Simulation summary

CoPd3Ge2Si2 in Pm, #6, at a pressure of 9 GPa by optB88-vdW -> cell volume per atom 14.4 A^3/atom
Mg2Cd2SiGeO8 in Imm2 by GGA-PBEsol -> cell volume per atom 11.0 A^3/atom
LaCu2Si2 in I4/mmm, #139, +3% axial strain in the [110] direction by DFT-LDA -> cell volume per atom 16.5 A^3/atom
ordered Ga0.8Al0.2P0.4As0.6 in I-4m2, #119 by PET-OMat-S (machine-learned potential) -> cell volume per atom 22.5 A^3/atom
Cd6S5Se in P3m1, #156 by GGA-PBE -> cell volume per atom 26.5 A^3/atom
Hf2NbMoC4 in R3m, #160 by GGA-PBE -> cell volume per atom 11.6 A^3/atom
Mo2N in I4_1/amd, #141 by DFT-LDA -> cell volume per atom 11.6 A^3/atom [measured: volume 11.76 Å³/atom (diffraction)]
W2Mo in Cmme, #67, biaxially strained by +2.4% in the (001) plane by DFT-LDA -> cell volume per atom 15.8 A^3/atom
ordered ZnS0.4Se0.4Te0.2 in R3m, #160, biaxially strained by +1.6% in the (10-10) plane by Stillinger-Weber (force field) -> cell volume per atom 23.4 A^3/atom
CsMo2O6 in Fd-3m, #227 by GGA-PBE -> cell volume per atom 15.6 A^3/atom
Ge2Bi2Te5 in Cm, #8, biaxially strained by -0.8% in the (001) plane by PET-OMat-S (machine-learned potential) -> cell volume per atom 33.8 A^3/atom
cubic perovskite CsCaBr3 by CHGNet 0.3.0 (machine-learned potential) -> cell volume per atom 38.6 A^3/atom